Calculated properties

When CsCl-type RuAl is calculated with PET-MAD-S 1.6 (machine-learned potential), the G_VRH is 107.9 GPa, the Hill Young's modulus EH is 274.4 GPa, the elastic constant C11 is 316.9 GPa, the elastic constant C12 is 141.8 GPa, the elastic constant C44 is 124.0 GPa and the Poisson's ratio (Voigt–Reuss–Hill average) is 0.272. As measured, RuAl (Pm-3m) has a shear modulus of 106 GPa (polycrystal, experimental column of Table 8), a Young's modulus of 271 GPa (polycrystal, experimental column of Table 8) and a Poisson's ratio of 0.28 (polycrystal, experimental column of Table 8). We ran PET-OMat-S (machine-learned potential) on intermetallic AgCu₂Al₃ (C2, monoclinic) and found that its G_VRH is 28.93 GPa, its Hill Young's modulus EH is 79.17 GPa, its Poisson's ratio (Voigt–Reuss–Hill average) is 0.368, its longitudinal acoustic velocity (polycrystalline average) is 4.828 km/s, its shear sound speed (polycrystalline) is 2.203 km/s and its Debye temperature derived from elastic moduli is 302.0 K. When rock salt PbS is calculated with WC, the G_VRH is 32.07 GPa, the Hill Young's modulus EH is 81.53 GPa, the elastic constant C11 is 147.6 GPa, the elastic constant C12 is 15.23 GPa, the elastic constant C44 is 18.83 GPa and the Poisson's ratio (Voigt–Reuss–Hill average) is 0.271. Measurements on it find a shear modulus of 32.6 GPa (galena, 293 K), a Young's modulus of 83.3 GPa (galena, isotropic mean value for mineral), a C11 of 127 GPa (rock salt, 300 K), a C12 of 28.9 GPa (galena, 298 K), a C44 of 24.8 GPa (300 K) and a Poisson's ratio of 0.27 (295 K, Voigt-Reuss-Hill average of measured elastic constants). We ran SevenNet-l3i5 (machine-learned potential) on the indium gallium antimonide In₃GaSb₄ (P4̄3m, cubic) and found that its G_VRH is 13.32 GPa, its Hill Young's modulus EH is 35.50 GPa, its highest Gamma-point phonon wavenumber of the calculated cell is 171.9 cm⁻¹, its ΔH_mix relative to InSb (F4̄3m) and GaSb (F4̄3m) is -1.944 meV per atom, its Poisson's ratio (Voigt–Reuss–Hill average) is 0.332 and its Vickers hardness (empirical model) is 2.012 GPa. We ran PET-MAD-S 1.6 (machine-learned potential) on In₃Al₂GaAs₃Sb₃ (Cm, monoclinic) and found that its G_VRH is 25.94 GPa, its Hill Young's modulus EH is 66.64 GPa, its Poisson's ratio (Voigt–Reuss–Hill average) is 0.284 and its Vickers hardness (empirical model) is 3.917 GPa. When the nickel titanium tin oxide Ni₂TiSnO₆ (R3, rhombohedral) is calculated with rigid-ion Morse (force field), the G_VRH is 77.53 GPa, the Hill Young's modulus EH is 201.2 GPa, the elastic constant C11 is 317.5 GPa, the elastic constant C12 is 127.7 GPa, the elastic constant C13 is 88.20 GPa and the elastic constant C33 is 259.9 GPa. When Ga₃Sc₂AlP₃N₃ (Cm, monoclinic) is calculated with MACE-MPA-0 (machine-learned potential), the G_VRH is 35.25 GPa, the Hill Young's modulus EH is 92.97 GPa, the highest Gamma-point phonon wavenumber of the calculated cell is 516.8 cm⁻¹, the ΔH_mix relative to Ga₃Sc₂AlN₆ (P31m) and Ga₃Sc₂AlP₆ (P31m) is 13.90 meV per atom, the Poisson's ratio (Voigt–Reuss–Hill average) is 0.319 and the longitudinal acoustic velocity (polycrystalline average) is 5.796 km/s. When intermetallic CoAu₃ (Pm3̄m, cubic) is calculated with EAM (force field) (remark: not the ground state), the G_VRH is 42.45 GPa, the Hill Young's modulus EH is 118.1 GPa, the ΔH_mix from the Fm3̄m end members Au and Co is -19.95 meV per atom, the Poisson's ratio (Voigt–Reuss–Hill average) is 0.391, the longitudinal acoustic velocity (polycrystalline average) is 3.685 km/s and the shear sound speed (polycrystalline) is 1.562 km/s. We ran r2SCAN on the cadmium telluride CdTe and found that its G_VRH is 14.08 GPa, its Hill Young's modulus EH is 37.84 GPa, its elastic constant C11 is 51.58 GPa, its elastic constant C12 is 34.71 GPa, its elastic constant C44 is 19.84 GPa and its Poisson's ratio (Voigt–Reuss–Hill average) is 0.344. Experiment gives it a shear modulus of 14.2 GPa, a Young's modulus of 35.9 GPa (ceramic, 298 K, hot pressed), a C11 of 53.8 GPa (293 K), a C12 of 36.5 GPa (cubic, single crystal, 300 K, ultrasonic or resonance frequency), a C44 of 20.44 GPa (zincblende, 300 K) and a Poisson's ratio of 0.4. We ran PBEsol on B3 AlP and found that its G_VRH is 45.83 GPa, its Hill Young's modulus EH is 117.0 GPa, its elastic constant C11 is 128.2 GPa, its elastic constant C12 is 66.43 GPa, its elastic constant C44 is 59.72 GPa and its Poisson's ratio (Voigt–Reuss–Hill average) is 0.276. We ran MACE-MPA-0 (machine-learned potential) on IrNiGeSi (Pmm2, orthorhombic) and found that its G_VRH is 37.72 GPa, its Hill Young's modulus EH is 104.3 GPa, its Poisson's ratio (Voigt–Reuss–Hill average) is 0.382, its longitudinal acoustic velocity (polycrystalline average) is 4.281 km/s, its shear sound speed (polycrystalline) is 1.870 km/s and its Debye temperature derived from elastic moduli is 263.8 K. We ran SevenNet-0 (machine-learned potential) on the magnesium titanium oxide MgTiO₃ (R32, rhombohedral) and found that its G_VRH is 70.33 GPa, its Hill Young's modulus EH is 184.4 GPa, its elastic constant C11 is 260.9 GPa, its elastic constant C12 is 125.5 GPa, its elastic constant C13 is 103.8 GPa and its elastic constant C33 is 273.4 GPa. We ran rigid-ion Morse (force field) on Al2SnO5 (Cmcm) and found that its G_VRH is 84.69 GPa, its Hill Young's modulus EH is 221.2 GPa, its highest Gamma-point phonon wavenumber of the calculated cell is 930.0 cm⁻¹, its Poisson's ratio (Voigt–Reuss–Hill average) is 0.306, its longitudinal acoustic velocity (polycrystalline average) is 7.895 km/s and its shear sound speed (polycrystalline) is 4.174 km/s. When the scandium indium gallium nitride Sc₄InGa₃N₈ (P2/m, monoclinic) is calculated with PBEsol, the G_VRH is 128.8 GPa, the Hill Young's modulus EH is 310.7 GPa and the highest Gamma-point phonon wavenumber of the calculated cell is 658.1 cm⁻¹. When RuRhAl2 (P4/mmm) is calculated with PBEsol, the G_VRH is 123.3 GPa, the Hill Young's modulus EH is 311.2 GPa, the ΔH_mix relative to RhAl (Pm3̄m) and RuAl (Pm3̄m) is -41.55 meV per atom, the Poisson's ratio (Voigt–Reuss–Hill average) is 0.261, the longitudinal acoustic velocity (polycrystalline average) is 6.837 km/s and the shear sound speed (polycrystalline) is 3.887 km/s. We ran PBEsol on TiSiO₄ (Pmc2₁, orthorhombic) and found that its G_VRH is 22.90 GPa, its Hill Young's modulus EH is 45.74 GPa, its Poisson's ratio (Voigt–Reuss–Hill average) is -0.001, its longitudinal acoustic velocity (polycrystalline average) is 4.702 km/s and its shear sound speed (polycrystalline) is 3.327 km/s. When Cu3Au-type Ag₃Au is calculated with PET-MAD-S 1.6 (machine-learned potential), the G_VRH is 29.00 GPa, the Hill Young's modulus EH is 78.97 GPa and the ΔH_mix from the Fm3̄m end members Au and Ag is -44.98 meV per atom. When D03 Fe₃Ni is calculated with PET-OMat-S (machine-learned potential), the G_VRH is 61.21 GPa, the Hill Young's modulus EH is 162.9 GPa, the Poisson's ratio (Voigt–Reuss–Hill average) is 0.331, the longitudinal acoustic velocity (polycrystalline average) is 5.441 km/s, the shear sound speed (polycrystalline) is 2.736 km/s and the Debye temperature derived from elastic moduli is 404.9 K. When Ca₃Ag₃AsP₂ (P6̄2m, hexagonal) is calculated with AM05, the G_VRH is 45.99 GPa, the Hill Young's modulus EH is 114.3 GPa, the elastic constant C11 is 129.3 GPa, the elastic constant C12 is 38.80 GPa, the elastic constant C13 is 49.05 GPa and the elastic constant C33 is 133.4 GPa. When the tantalum niobium carbide TaNbC (Cm, monoclinic) is calculated with PET-OMAD-S (machine-learned potential), the G_VRH is 121.5 GPa, the Hill Young's modulus EH is 312.9 GPa and the Poisson's ratio (Voigt–Reuss–Hill average) is 0.288. We ran MACE-MPA-0 (machine-learned potential) on the barium tin lead oxide Ba₄SnPbO₈ (P2/m, monoclinic) and found that its G_VRH is 33.86 GPa, its Hill Young's modulus EH is 88.85 GPa, its highest Gamma-point phonon wavenumber of the calculated cell is 521.7 cm⁻¹, its ΔH_mix relative to Ba₂PbO₄ (Pbam) and Ba₂SnO₄ (Pbam) is 1.186 meV per atom, its Poisson's ratio (Voigt–Reuss–Hill average) is 0.312 and its longitudinal acoustic velocity (polycrystalline average) is 4.347 km/s. When HfZrP₂Cl₂ (Pm, monoclinic) is calculated with PBE+D3(BJ), the G_VRH is 21.62 GPa, the Hill Young's modulus EH is 53.15 GPa and the Poisson's ratio (Voigt–Reuss–Hill average) is 0.229. When SnGe₂Si₉ (Cm, monoclinic) is calculated with PET-OMat-S (machine-learned potential), the G_VRH is 51.34 GPa, the Hill Young's modulus EH is 125.7 GPa, the highest Gamma-point phonon wavenumber of the calculated cell is 470.7 cm⁻¹, the ΔH_mix relative to GeSi₃ (R3m) and SnSi₃ (R3m) is -0.395 meV per atom, the Poisson's ratio (Voigt–Reuss–Hill average) is 0.224 and the Vickers hardness (empirical model) is 7.752 GPa. We ran PBE on intermetallic LaSnPb₂ (P4/mmm, tetragonal) and found that its G_VRH is 21.61 GPa, its Hill Young's modulus EH is 56.60 GPa, its highest Gamma-point phonon wavenumber of the calculated cell is 119.3 cm⁻¹, its ΔH_mix relative to LaPb₃ (Pm3̄m) and LaSn₃ (Pm3̄m) is 6.601 meV per atom, its Poisson's ratio (Voigt–Reuss–Hill average) is 0.309 and its longitudinal acoustic velocity (polycrystalline average) is 2.898 km/s.